Simulation summary

vdW-DF2 gives Ni4Ag5Sn3 (P3m1) (at 4.5 GPa) a theoretical band gap of 0.00 eV.
rVV10 predicts that Al3B5N6P2 (P3m1) has a theoretical band gap of 0.27 eV.
DFT (LDA) gives ZnHg2S3 (P3m1, #156) (constrained to the Cd2ZnS3 lattice) a theoretical band gap of 0.00 eV.
RPBE+D3 gives SnMgNa2 (P63/mmc, #194) a theoretical band gap of 0.00 eV.
PBE+D3 predicts that a 2D sheet of BiSbTe3 (under an in-plane biaxial strain of -3%) has a theoretical band gap of 0.99 eV.
HSE06@PBE gives Pb3HfZr2O9 (P3m1) a theoretical band gap of 4.11 eV.
PW91 predicts that AlInSe3 (R-3c, #167) has a theoretical band gap of 0.00 eV.
When unstrained MoP (P-6m2) is measured, the band gap is 0 eV (a metal, no gap). DFT (PBE) gives WC-type molybdenum phosphide (-3% equibiaxial strain in (10-10), other strain components zero) a theoretical band gap of 0.00 eV.
Measurements on unstrained MoWS4 (alloy, P63/mmc) find a band gap of 1.4 eV (photoluminescence at ambient conditions). GW (G₀W₀@LDA) gives MoWS4 (P-6m2, #187) ((0001) plane strained biaxially by -1%) a theoretical band gap of 1.30 eV.
In experiments on ZnMgO2 (alloy, P63mc), the band gap is 4.5 eV (film). DFT (PBE) gives ZnMgO2 (R-3m, #166) (+2.25% equibiaxial strain in (0001), other strain components zero) a theoretical band gap of 1.87 eV.
DFT (PBEsol) gives Sr2TiSnO6 (Fm-3m) a theoretical band gap of 3.18 eV.
DFT (PBEsol) gives LiZn4PBi2 (P4/mmm, #123) (external pressure of 4.5 GPa) a theoretical band gap of 0.00 eV.
DFT (LDA) gives ScIn2P2Sb (P-6m2) (on the lattice of ScIn2P2As) a theoretical band gap of 0.00 eV.
vdW-DF-cx predicts that GeSnS3Se (P3m1, #156) (constrained to the ZrSnS3Se lattice) has a theoretical band gap of 0.19 eV.
DFT (LDA) gives Mg4HgO5 (Immm) a theoretical band gap of 0.85 eV.
Experimentally, unstrained C (diamond, Fd-3m) has a band gap of 5.47 eV. HSE06@PBE gives C (Fd-3m) (-1% uniaxial strain along [001]) a theoretical band gap of 4.95 eV.